DFT results

- AlB2-type zirconium diboride, at 5 GPa: PBEsol volume 9.9 Å³/atom [lab value: ZrB2 (P6/mmm) at ambient pressure: volume = 10.18 Å³/atom (diffraction)]